Benchmark for SmB2C2 (P4/mbm)

### Lattice constant c
| source | value | notes |
|---|---|---|
| DFT (PBEsol) | 3.706 Å | calculated |
| expt. | 3.696 Å | polycrystal, powder X-ray diffraction |